Computed values

With PBE0@PBE, we obtain for a 2D slab of BiI<sub>3</sub> an ionization energy of 7.49 eV.

Calculations on MgV<sub>2</sub>O<sub>6</sub> in Amm2 with PBE+U yield a volume of 15.4 Å³ per atom. Experiment gives MgV2O6 (C2/m) a volume of 11.28 Å³/atom (diffraction).